Calculated properties

| Compound | Space group | Case | Functional | Remark | Result | experiment |
|---|---|---|---|---|---|---|
| intermetallic FeCo₂Ni₂Pt | Amm2 | Amm2-type order, 50% pairs of dissimilar atoms | PET-OMat-S (machine-learned potential) | - | ΔHf -0.08 eV per atom | - |
| potassium copper sulfide KCu₄S₃ | P4/mmm | +1% (001) biaxial strain | HSE06 | - | volume per atom 17.8 Å³ per atom | - |
| intermetallic Pt₄MgGa₅ | Cm | -1% axial strain in the [001] direction | HSEsol | - | density of states N(E) averaged over approximately EF ± 0.2 eV 0.208 states/eV per atom; ΔE vs. the undeformed cell 0.772 meV per atom; uniaxial tensile stress (negative in compression) -1.522 GPa | - |
| SnPb5SeTe5 | Pm | - | PET-OMat-S (machine-learned potential) | - | ΔHf -0.41 eV per atom | - |
| fluorite-type lanthanum dihydride | Fm-3m | - | HSEsol | - | theoretical E_gap 0.00 eV | band gap 0 eV (a metal, no gap) |
| Cu2InAlO4 | P2/m | at 3 GPa | PBEsol | - | electron effective mass 0.57 m_e | - |
| cesium lead bromide | R-3c | - | HSE06 | - | crystallographic density Dx 4.636 g/cm³; average distance from each atom to its closest neighbor 3.146 Å; a 8.449 Å; lattice parameter c 20.16 Å; closest interatomic contact involving lead 3.009 Å | CsPbBr3 (orthorhombic, Pnma): density 4.86 g/cm³ |
| AlVNb2O8 | Cm | spins alternating (001) planes | r2SCAN | - | maximum spin magnetic moment on a single atom 1.770 μB; energy relative to the ferromagnetically initialized configuration 1.09 meV per V atom | - |
| intermetallic SrCa₂Cu₉ | R-3m | - | WC | doubtful: the average over energy may be far from the value at the Fermi level itself, and can even change the other way | density of states N(E) averaged over approximately EF ± 0.4 eV 0.446 states/eV per atom | - |
| NbRe2S2Se4 | P3m1 | - | LDA | doubtful: it includes the strain energy of another functional's geometry | ΔHf -0.49 eV per atom | - |
| Cs₂N₃Cl | P4/mbm | - | SevenNet-0 (machine-learned potential) | - | modulus of rigidity (Hill average) 5.98 GPa; E_Hill 15.64 GPa; elastic stiffness coefficient c11 25.52 GPa; elastic stiffness coefficient c12 11.82 GPa; elastic stiffness coefficient c13 5.97 GPa; elastic stiffness coefficient c33 24.14 GPa | - |
| RbVP₂O₈ | C2/m | - | HSE06 | - | average distance from the V site to its 6 nearest neighbors 1.840 Å | - |
| BeZn3TeS3 | Amm2 | - | PBEsol | - | longitudinal sound velocity vl (polycrystalline) 5.172 km/s; polycrystalline transverse sound velocity 2.818 km/s; Debye temperature from elastic constants 345.5 K | - |
| cesium sodium lithium bromide Cs₂NaLi₂Br₅ | P1 | -1.5% axial strain in the [100] direction | HSE12 | - | theoretical direct gap Eg,dir 5.828 eV | - |
| C₈H₂₆Al₂N₄ | P-1 | - | rSCAN | - | electron effective mass 1.11 m_e | - |
| ZrPt₂S₂Se₄ | P-3m1 | - | r2SCAN+D3(BJ) | - | ΔHf -0.92 eV per atom | - |
| SnPAs₂ | R3m | - | rVV10 | - | lowest Γ-point phonon frequency excluding acoustic modes (imaginary reported as negative) 37.88 cm-1 | - |
| MgCu2O3 | Cmmm | - | r2SCAN | - | density of states N(E) averaged over approximately EF ± 0.2 eV 0.363 states/eV per atom | - |
| Sc2FeSn4Ge2 | I4/mmm | - | GAM | - | volume per atom 21.6 Å³ per atom | - |
| MnMoFe2As4 | Pm | - | HISS | - | net magnetic moment μ 1.10 μB/atom | - |
| NiAs-type barium oxide | P6₃/mmc | at a pressure of 4 GPa | PBEsol | - | electron effective mass 0.49 m_e | BaO (phase not stated) at ambient pressure: electron mass 0.59 m_e (600 K, Hall mobility) |
| intermetallic Ag₅Sn₂ | P4/mmm | - | HSE06 | - | lowest Γ-point phonon frequency excluding acoustic modes (imaginary reported as negative) 61.27 cm-1 | - |
| Zr4FeAl2O | P-3m1 | - | HSE06 | - | density of states N(E) averaged over approximately EF ± 0.2 eV 0.354 states/eV per atom | - |
| C₆HCl₂N₃O₆ | C2 | - | r2SCAN+D3(BJ) | - | ΔHf -0.10 eV per atom | - |
| Mo2ReSSe5 | Cm | at 2 GPa | r2SCAN+D3(BJ) | - | longest Se–X distance (X = first-shell neighbor) 2.534 Å; (V − V0)/V0 -3.797 % | - |
| intermetallic UPdAu₄ | F-43m | - | SevenNet-l3i5 (machine-learned potential) | - | volume per atom 20.0 Å³ per atom | - |
| sodium scandium indium chloride Na₂ScInCl₆ | R3 | R3-type order, 50% pairs of dissimilar atoms | SevenNet-0 (machine-learned potential) | - | ΔHf -1.84 eV per atom | - |
| In₂BP₂As | I-4m2 | - | PET-OMat-S (machine-learned potential) | - | ΔHf 0.09 eV per atom | - |
| V3GeC | Cmcm | - | PBEsol | - | ΔHf -0.56 eV per atom | - |
| niobium carbide | P-6m2 | -1.6% axial strain in the [0001] direction | SCAN | - | density of states N(E) averaged over approximately EF ± 0.2 eV 0.786 states/eV per atom; ⟨vF⟩ 3.677 10⁵ m/s | - |
| Si₄CSn₂Ge | P1 | - | HISS | doubtful: it includes the strain energy of another functional's geometry | total energy with respect to the Cm configuration with 100% unlike-atom pairs -48.00 meV per atom | - |
| KIBr2 | R-3m | - | PBEsol | without LO-TO splitting | maximum zone-center phonon frequency (no LO-TO splitting) 164 cm-1 | - |